DFT results

Task: estimate the BLYP result for chalcopyrite GaAgS2 [I-42d, #122].
Answer: bulk modulus K 51 GPa
When it is measured, the bulk modulus is 60 GPa (chalcopyrite).

Task: estimate the r2SCAN+D3 result for the titanium nickel oxide Ti4Ni2O [Fd-3m, #227].
Answer: formation enthalpy -1.16 eV per atom

Q: What does HSE06 hybrid DFT give for witherite (BaCO3) [Pnma, #62]?
A: The a is 6.535 Å, the unit-cell parameter b is 5.312 Å and the c is 8.895 Å.
Experimentally, it has a = 6.436, b = 5.31, c = 8.912 Å (298 K, diffraction, on the paper's own axes).

Q: What does rVV10 give for antimonselite (Sb2Se3)?
A: The a is 12.128 Å, the unit-cell parameter b is 4.090 Å and the c is 11.698 Å.
In experiments on it, a = 11.77, b = 3.962, c = 11.62 Å (diffraction, on the paper's own axes).

Task: estimate the AM05 result for α-SnSe [Pnma, #62].
Answer: bulk modulus K 31 GPa
In the lab, it shows a bulk modulus of 31.1 GPa (alpha-SnSe, GeS type, orthorhombic Pnma, synchrotron powder XRD in DAC).

Q: What does BEEF-vdW give for M'-TaYO4 [P2/c, #13]?
A: The formation enthalpy is -3.30 eV per atom.
Experiment gives it a formation enthalpy of -2067 kJ/mol (M' monoclinic, powder, 298 K, oxide melt solution calorimetry with literature oxide enthalpies).

Q: What does revPBE+D3 give for Nb2AlC MAX phase [P63/mmc]?
A: The mean atomic volume is 14.0 Å^3/atom.

Task: estimate the RPBE result for YB6 [Pm-3m].
Answer: bulk modulus K 166 GPa
Experimentally, it has a bulk modulus of 165.9 GPa (cubic CaB6-type, 300 K, synchrotron X-ray diffraction in diamond anvil cell).

Task: estimate the RPBE result for the manganese tantalum oxide Mn3Ta2O8 [I41/a, #88].
Answer: formation enthalpy -2.08 eV per atom

Task: estimate the LAK result for orthorhombic GaLiSe2.
Answer: formation enthalpy -1.07 eV per atom

Task: estimate the DFT (PBE) result for rocksalt EuTe.
Answer: modulus of elasticity in shear (isotropic) 23.3 GPa, polycrystalline elastic modulus E 56.8 GPa, isotropic Poisson's ratio 0.218, elastic stiffness c11 89.3 GPa, elastic stiffness c12 5.8 GPa and elastic stiffness c13 5.8 GPa
In the lab, EuTe (Fm-3m) shows a C11 of 93.6 GPa (77.6 K) and a C12 of 6.7 GPa (77.6 K).

Task: estimate the DFT (PBEsol) result for monoclinic WZnO4.
Answer: static dielectric constant ε_0 18.9
In the lab, WZnO4 (P2/c) shows a static permittivity of 15 (microwave permittivity).

Task: estimate the RPBE result for cattierite (CoS2).
Answer: formation enthalpy -0.22 eV per atom
Measurements on CoS2 (Pa-3) find a formation enthalpy of -140.2 kJ/mol, or -0.48423 eV/atom (298 K).

Task: estimate the r2SCAN meta-GGA result for YbB6 [Pm-3m].
Answer: a 4.111 Å
As measured, YbB6 (Pm-3m) has a = 4.14 Å (cubic).

Task: estimate the DFT-LDA result for CeAl2 [Fd-3m].
Answer: bulk modulus K 82 GPa
As measured, it has a bulk modulus of 69 GPa.

Q: What does RPBE give for YbCd6 intermetallic [I23, #197]?
A: The formation enthalpy is -0.18 eV per atom.